AlBP2 in #160, +1% strain applied along the [0001] axis / DFT (PBEsol) / theoretical minimum vertical band gap: 1.478 eV
GaCu2ScO4 in #164 / DD-RSH-CAM / theoretical minimum vertical band gap: 4.799 eV
BaWSe4 in I41/amd, +1% biaxial strain in the (001) plane / WC / theoretical minimum vertical band gap: 1.020 eV
Li3SbS4 in P-43m, +0.5% biaxial strain in the (001) plane / HSE06 hybrid DFT / theoretical minimum vertical band gap: 2.451 eV
AsNO in #24, in the PNO lattice / HSE06 hybrid DFT / theoretical minimum vertical band gap: 5.011 eV
ordered SnS0.6Te0.4 in #12, in the Pb5S3Te2 lattice / HISS+SOC / theoretical minimum vertical band gap: 0.443 eV
GaHBr in #71 / DFT (PBEsol) / theoretical minimum vertical band gap: 2.110 eV
Al3AsSb2 in #156, biaxially strained by -2.4% in the (0001) plane, cell otherwise fixed / r2SCAN meta-GGA / theoretical minimum vertical band gap: 0.991 eV
ordered Cs0.5Rb0.5CdP in #99, in the CsRbCd2As2 lattice / r2SCAN meta-GGA / theoretical minimum vertical band gap: 0.732 eV
aluminum titanate (Al2TiO5) in #63, in the Sc2TiO5 lattice / HISS / theoretical minimum vertical band gap: 5.279 eV
ordered Rb2S0.5Se0.5 in #123, (001) biaxial strain, ε = +0.5% / GAM / theoretical minimum vertical band gap: 1.560 eV
ScAl4P5 in I-4, on the lattice of ScAl4As5 / r2SCAN+SOC / theoretical minimum vertical band gap: 2.307 eV
LuScCu2O2Te2 in P4mm / B1WC / theoretical minimum vertical band gap: 2.089 eV
CaGa2O4 in P21/m / M05 / theoretical minimum vertical band gap: 6.037 eV
CdSrAsI in #166, (0001) biaxial strain, ε = +2% / HSE06+D3(BJ) / theoretical minimum vertical band gap: 1.367 eV / energy relative to the unstrained structure: 5.852 meV/atom / mean biaxial stress (tension positive): 1.476 GPa
hexagonal delafossite CuYO2, -0.8% strain applied along the [0001] axis / r2SCAN+D3(BJ)-ATM / theoretical minimum vertical band gap: 3.004 eV
silver aluminum selenide (AgAlSe2) in #166 / DSH / theoretical minimum vertical band gap: 2.330 eV [measured: AgAlSe2 (I-42d): band gap 2.55 eV]
Ge2Si in I41/amd / HSE06 hybrid DFT / theoretical minimum vertical band gap: 1.083 eV
ZnSiSO2 in Pmc21, at 4 GPa / HSE06 hybrid DFT / theoretical minimum vertical band gap: 3.241 eV
Mo2WSe2Te4 in #187 / r2SCAN+rVV10 / theoretical minimum vertical band gap: 0.621 eV
ilmenite-type magnesium metastannate / RS-DDH / theoretical minimum vertical band gap: 5.797 eV
magnesium boron nitride (Mg3BN3) in #176 / r2SCAN meta-GGA / theoretical minimum vertical band gap: 3.111 eV
ordered In0.75Al0.25Sb in #160 / r2SCAN+rVV10 / theoretical minimum vertical band gap: 0.413 eV
Sn2LiI5 in #5, uniaxial ε_[100] = +2%, ε_⊥ = 0 / HSE12s+SOC / theoretical minimum vertical band gap: 1.805 eV
K2AcScSe4 in P2/m, on the lattice of K2AcYSe4 / r2SCAN+SOC / theoretical minimum vertical band gap: 1.998 eV
matlockite-type PbFI / HSE06 hybrid DFT / theoretical minimum vertical band gap: 3.204 eV
Cs2SeCl4Br2 in #139 / HSE06 hybrid DFT / theoretical minimum vertical band gap: 3.212 eV
YBr2Cl in #1 / HSE06+D3(BJ) / theoretical minimum vertical band gap: 5.275 eV / hole eff. mass (directional harmonic avg.): 1.078 m_0
Ga4PAs2Sb in I-4, -1% uniaxial strain along [110] / r2SCAN+rVV10+SOC / theoretical minimum vertical band gap: 0.671 eV
ordered In0.6Ga0.4As in #119 / HSE06 hybrid DFT / theoretical minimum vertical band gap: 0.571 eV
fergusonite lanthanum niobate in #15 / MS-B86bl / theoretical minimum vertical band gap: 4.193 eV [measured: band gap 4.35 eV (monoclinic fergusonite, powder, UV-vis diffuse reflectance)]
h-boron nitride in #194, biaxially strained by +2.4% in the (0001) plane, cell otherwise fixed / MN15 / theoretical minimum vertical band gap: 7.368 eV [measured: BN (hexagonal layered, P63/mmc): smallest direct gap 6.36 eV (film, 300 K, photocurrent excitation spectroscopy)]